With PBE+SOC, we obtain for CoCu in P-6m2 a net magnetic moment of 0.79 μB per atom.
Calculations on Al$_2$CoRu in No. 123 with MACE-MPA-0 (machine-learned potential) yield a shear modulus (Hill average) of 116.0 GPa, a Young's modulus (Hill average) of 287.8 GPa, an elastic constant C11 of 321.6 GPa, an elastic constant C12 of 119.9 GPa, an elastic constant C13 of 107.2 GPa and an elastic constant C33 of 348.9 GPa.
Calculations on a 2D sheet of GeSb$_2$Se$_2$Te$_2$ (uniaxially strained by +0.75% along a shortest lattice vector) with rVV10 yield a mean distance to the nearest neighbour of 2.904 Å, a height between the outermost atoms of 10.99 Å, a shortest distance from Se to its first shell of neighbours of 2.693 Å, a longest distance from Se to its first shell of neighbours of 2.869 Å and a transverse strain in the plane of -0.219 %.
Calculations on rutile GeO2 in P42/mnm (+2% uniaxial strain along [100], other dimensions held) with mBJ yield a theoretical smallest direct gap of 3.329 eV. In the lab, unstrained GeO2 (rutile, P42/mnm) shows a band gap of 4.68 eV (10 K, optical absorption).
With DFT (PBEsol), we obtain for Ba$_2$O$_6$SnZr in No. 123 (remark: doubtful) a mean distance to the nearest neighbour of 2.241 Å and a mean distance from the Sn site to its 6 nearest neighbours of 2.070 Å.
With DFT (PBE), we obtain for CoPt2NiSi4 in Pm a formation energy of -0.57 eV per atom.
With DFT (PBE), we obtain for MgZnTe2 in P3m1 a theoretical smallest direct gap of 1.367 eV.
With DFT (PBE), we obtain for a 2D sheet of GeSe$_2$Sn (ε$_{biax}$ = +4.8% in plane) a mean distance to the nearest neighbour of 2.618 Å, a height between the outermost atoms of 2.638 Å, a shortest distance from Ge to its first shell of neighbours of 2.534 Å and a longest distance from Ge to its first shell of neighbours of 2.719 Å.
Calculations on C1 Mn1 O2 Sr1 in #47 (-1% axial strain in the [100] direction) with DFT (r2SCAN) yield a density of states within about 0.4 eV of the Fermi level of 0.157 states/eV per atom and a largest spin moment on one atom of 2.552 μB.
Calculations on Pd in No. 225 with SCAN yield a volume of 14.9 Å³ per atom. As measured, Pd (Fm-3m) has a volume of 14.71 Å³/atom (diffraction).
With DFT (PBEsol), we obtain for zincblende AlSb (+1.5% biaxial strain parallel to (111)) a lattice constant a of 6.213 Å, a density of 4.120 g/cm³, a mean distance to the nearest neighbour of 2.674 Å, a shortest distance from Sb to its first shell of neighbours of 2.674 Å, a longest distance from Sb to its first shell of neighbours of 2.696 Å and a strain normal to the (111) plane of -0.834 %. In the lab, unstrained AlSb (F-43m) shows a density of 4.26 g/cm³ (300 K). In the lab, unstrained AlSb (sphalerite, F-43m) shows a = 6.136 Å (298 K).
With DFT (r2SCAN), we obtain for Cu$_6$Pt in No. 166 (pressurized to 2.5 GPa) a volume of 12.1 Å³ per atom.
Calculations on AlCd$_2$Mn in No. 225 with PET-OMat-S (machine-learned potential) yield a lowest optical phonon at the zone centre (negative if imaginary) of 107.0 cm⁻¹.
Calculations on MoS$_8$Sn$_2$W in No. 25 with PBE+D3(BJ) yield a density of states within about 0.4 eV of the Fermi level of 0.326 states/eV per atom.
With PET-OMat-S (machine-learned potential), we obtain for antifluorite Na$_2$Se in No. 225 a longitudinal speed of sound in a polycrystal of 4.027 km/s, a transverse speed of sound in a polycrystal of 2.209 km/s and an elastic Debye temperature of 244.8 K.
With DFT (PBEsol), we obtain for Fe$_{12}$PdPt$_3$ in No. 139 (+2% strain applied along the [001] axis) a volume of 12.4 Å³ per atom.